Mo3NbSe6Te2 (space group P3m1) / r2SCAN+D3(BJ) / calculated VBM–CBM gap: 0.00 eV
AuCuTa6 (space group P4/mmm) / r2SCAN meta-GGA / volume: 17.2 Å³/atom
C2H10N2OSe3W (space group P21/c) / rSCAN (remark: doubtful: it includes the strain energy of another functional's geometry) / E_form: -0.45 eV per atom
GaPdRhNi (space group F-43m), under biaxial strain of -2% in the (001) plane / DFT (PBEsol) / orbital contribution to the magnetic moment of the most magnetic element: 0.078 μ_B / ΔE vs. the undeformed cell: 2.369 meV/atom / average in-plane normal stress (+ tensile, − compressive): -1.076 GPa
SrCuTe2 (space group Cmcm) / r2SCAN meta-GGA / volume: 32.5 Å³/atom
Pt3O4 (space group Pm-3n), -0.5% uniaxial strain along [001] / r2SCAN meta-GGA / ρ: 12.26 g/cm3 / mean distance to the closest neighbouring atom: 1.981 Å / shortest O nearest-neighbour distance: 1.980 Å / maximum first-shell bond length around oxygen: 1.983 Å / avg. transverse strain ε_T: 0.175 % [lab value: unstrained Pt3O4 (cubic): density 12.3 g/cm³]
CuHf (space group Pm-3m) / DFT (PBEsol) / elastic stiffness coefficient c44: 49.52 GPa / largest local spin magnetic moment μ_spin: 0.002 μ_B / ν (Hill average): 0.403 / v_L (polycrystal): 3.833 km s⁻¹ / isotropic aggregate V_S: 1.542 km s⁻¹ / Debye temperature Θ_D from the average sound velocity: 205.3 K
trimanganese silicide (space group P63/mmc) / MACE-MPA-0 (machine-learned potential) (remark: not the ground state; without LO-TO splitting) / highest phonon wavenumber at q = 0 (without LO–TO splitting): 273 cm^-1
NbS2, sheet, -1% uniaxial strain in its plane, at right angles to a shortest lattice vector / r2SCAN meta-GGA / DOS within ~0.2 eV of E_F: 0.617 states/eV per atom / ΔE vs. the undeformed cell: 0.993 meV/atom / σ_2D (uniaxial, tensile positive): -0.860 N/m
Co3Zr (space group Pm-3m), fixed ZrIr3 cell / DFT (PBEsol) / net spin moment: 0.68 Bohr magnetons per atom
Al4CuIr3 (space group I4/mmm), I4/mmm-type order, 50% pairs of dissimilar atoms / DFT-LDA (remark: doubtful: it includes the strain energy of another functional's geometry) / relative energy E_rel (reference: P4/mmm ordering): -0.718 meV/atom
Ca4N2BrI (space group R-3m) / PET-MAD-S 1.6 (machine-learned potential) / VRH shear modulus G: 39.10 GPa / Hill Young's modulus E_H: 94.94 GPa / elastic stiffness coefficient c11: 120.7 GPa / elastic stiffness coefficient c12: 35.32 GPa / elastic stiffness coefficient c13: 21.38 GPa / elastic stiffness coefficient c33: 104.0 GPa
AlAgMg2S4 (space group Fmm2) / r2SCAN meta-GGA / volume: 21.9 Å³/atom
Mn2VGe (space group P4/mmm) / TM / net spin moment: 0.25 Bohr magnetons per atom
rock salt zinc oxide / G0W0+BSE / index of refraction at 589 nm (excitons included): 2.161 [lab value: ZnO (hexagonal, P63mc): refractive index 2.004 (293 K)]
Cd2OSe (space group I-42d) / N12 / volume: 21.5 Å³/atom
B5P2Bi2Sb (space group R3m), under biaxial strain of -2.4% in the (11-20) plane / r2SCAN meta-GGA / volume: 15.8 Å³/atom
Nb2Na3S11 (space group C2/c) / DFT (PBEsol) / lowest zone-centre optic mode frequency (negative when imaginary): 14.23 cm^-1
Fe3In (space group P63/mmc) / DFT (PBEsol) / volume: 13.3 Å³/atom
Zn2SrRb2S4 (space group C2/m) / TASK (remark: doubtful) / direction-averaged hole mass m_h (harmonic mean): 1.116 m_0
CrNb5C3N3 (space group P3m1) / r2SCAN meta-GGA / calculated VBM–CBM gap: 0.00 eV
RhV3Sc2 (space group R-3m) / WC / DOS within ~0.2 eV of E_F: 1.613 states/eV per atom
Fe6MnGe6 (space group P6/mmm), +1% [11-20] uniaxial strain / SevenNet-l3i5 (machine-learned potential) / volume: 13.6 Å³/atom
TeS3O8 (space group C2) / DFT (PBEsol) / E_form: -1.09 eV per atom
W2NbB6 (space group R-3m) / WC (remark: doubtful: it includes the strain energy of another functional's geometry) / E_form: -0.38 eV per atom
Cu2BaO2 (space group I41/amd), under biaxial strain of +3% in the (110) plane / HSE06 hybrid DFT / strain component in the direction normal to (110): -3.692 %
W7Ta (space group P4/mmm), under biaxial strain of +2% in the (100) plane / r2SCAN meta-GGA / volume: 16.5 Å³/atom
Cu3P (space group Pm-3m) / HSE06 hybrid DFT / calculated E_g (direct): 1.442 eV / direction-averaged hole mass m_h (harmonic mean): 0.707 m_0
C6H10O6 (space group C2), at 6 GPa / r2SCAN+D3(BJ) / volume: 7.2 Å³/atom [lab value: C6H10O6 (C2) at ambient pressure: volume 9.23 Å³/atom (296 K, diffraction)]
HgMg2Se2Te (space group Cmc21) / DFT (PBEsol) / electron effective mass m*: 0.14 m_0
CdPbTe2 (space group R3m) / PET-OMat-S (machine-learned potential) / volume: 42.2 Å³/atom
Cu4SiGeS6 (space group P1) / MS2 / calculated E_g (direct): 0.747 eV